- CdI$_{2}$ (cadmium iodide) (space group P-3m1), 2D sheet, thickness of 4 layers: HSE03 calculated E$_{g}$^dir 3.275 eV, hole eff. mass (directional harmonic avg.) 0.863 m_e; vs observed: CdI2 (P63mc): smallest direct gap 3.8 eV (at an unstated temperature, by optical reflectivity, on a single crystal)
- Rb2AuCl (space group R-3m), (10-10) surface, 8.1 Å film: HSE calculated E$_{g}$^dir 1.428 eV
- Ta$_{2}$Co$_{2}$AlSb(110) surface (space group I-42d), 10.2 Å thin film: HSEsol+SOC (remark: doubtful: the gap is so narrow that the bands may be crossed or inverted) calculated E$_{g}$^dir 0.178 eV
- Pb$_{2}$OF$_{2}$(100) surface (space group P4$_{2}$/nmc), 8.2 Å thin film: r²SCAN calculated E$_{g}$^dir 4.020 eV
- ordered Rb$_{0.5}$K$_{1.5}$NaAs(11-20) surface (space group P3m1), 5.3 Å thin film: HSE calculated E$_{g}$^dir 0.584 eV
- SnSSe (space group F-43m), (110) surface, 9.4 Å film: HSE calculated E$_{g}$^dir 1.331 eV
- BaCuSb(11-20) surface (space group P6$_{3}$/mmc), 6.8 Å thin film: N12 calculated E$_{g}$^dir 0.461 eV
- Ag$_{2}$TlAsS$_{4}$(010) surface (space group I222), 10.2 Å thin film: HSE calculated E$_{g}$^dir 2.465 eV
- Ca$_{2}$HgI$_{4}$ (space group R-3m), 2D sheet, number of layers: 1: HISS+SOC calculated E$_{g}$^dir 4.306 eV, hole eff. mass (directional harmonic avg.) 2.373 m_e
- HfSn$_{2}$S$_{3}$Se$_{3}$ (space group R3), 2D sheet, thickness of 3 layers: HSEsol calculated E$_{g}$^dir 1.335 eV
- TiSiO$_{4}$ (titanium orthosilicate) (space group P2$_{1}$/c), (010) face, 8.8 Å thin film: GGA-PBEsol calculated E$_{g}$^dir 2.233 eV
- half-Heusler TiRhSb (space group F-43m): HSE calculated E$_{g}$^dir 2.389 eV
- ZnPbF$_{6}$(10-10) surface (space group R-3), 4.6 Å thin film: sX-LDA calculated E$_{g}$^dir 1.764 eV
- MoNCl$_{3}$ (molybdenum nitride trichloride) (space group P-1), 2D sheet, number of layers: 1: HISS calculated E$_{g}$^dir 3.346 eV
- SrAuAs(11-20) surface (space group P-6m2), 4.4 Å thin film: N12-SX calculated E$_{g}$^dir 1.136 eV
- CdZn$_{2}$SSe$_{2}$(100) surface (space group I-4m2), 10.0 Å thin film: HSE calculated E$_{g}$^dir 2.477 eV
- Cd$_{4}$AsSe$_{2}$I(100) surface (space group I-42m), 15.6 Å thin film: optPBE-vdW calculated E$_{g}$^dir 0.845 eV
- MgPb$_{2}$S$_{2}$Se(11-20) surface (space group P3m1), 8.1 Å thin film: HSE calculated E$_{g}$^dir 2.640 eV
- Na2ThF6 (space group P321), (10-10) surface, 15.6 Å film: OFR2 calculated E$_{g}$^dir 6.689 eV
- ordered Mg$_{0.2}$Cd$_{0.8}$Se$_{0.2}$Te$_{0.8}$ (space group Cm): GGA-PBEsol calculated E$_{g}$^dir 0.841 eV
- YBiO$_{4}$ (space group P2/c): HSE (remark: doubtful: this method may have relaxed the cell to another structure than the given one) calculated E$_{g}$^dir 2.561 eV
- HgTeCl (space group P-1): evGW0@r2SCAN calculated E$_{g}$^dir 1.863 eV
- KAu$_{3}$Sn$_{3}$(100) surface (space group Pmmn), 4.7 Å thin film: HSE12s (remark: doubtful: the gap is so narrow that the bands may be crossed or inverted) calculated E$_{g}$^dir 0.209 eV
- B$_{4}$CO$_{4}$(110) surface (space group I-4), 12.1 Å thin film: HSE calculated E$_{g}$^dir 6.383 eV
- MgLaNO(100) surface (space group Pca2$_{1}$), 11.4 Å thin film: HSE calculated E$_{g}$^dir 2.524 eV
- KNaTeBr$_{6}$(11-20) surface (space group P312), 11.0 Å thin film: HSE calculated E$_{g}$^dir 1.847 eV
- MgCd2STe2 (space group P3m1), (11-20) surface, 8.8 Å film: HSE calculated E$_{g}$^dir 2.510 eV
- Sr$_{5}$SnSe$_{6}$(010) surface (space group C2/m), 6.5 Å thin film: GGA-PBEsol calculated E$_{g}$^dir 1.275 eV
- AgCd$_{2}$GaSe$_{4}$(010) surface (space group Cm), 8.4 Å thin film: HSE calculated E$_{g}$^dir 2.045 eV; vs observed: bulk AgCd2GaSe4 (Pmn21): band gap 1.7 eV (293 K, optical absorption edge)
- matlockite-type BaFI (space group P4/nmm): HSE06@PBE calculated E$_{g}$^dir 4.827 eV
- ordered Cd$_{0.2}$Hg$_{0.6}$Zn$_{0.2}$Te (space group Imm2): HSE calculated E$_{g}$^dir 0.515 eV
- AgHg$_{2}$AlSe$_{4}$(100) surface (space group I-42m), 6.0 Å thin film: PBEsol+D3 calculated E$_{g}$^dir 1.851 eV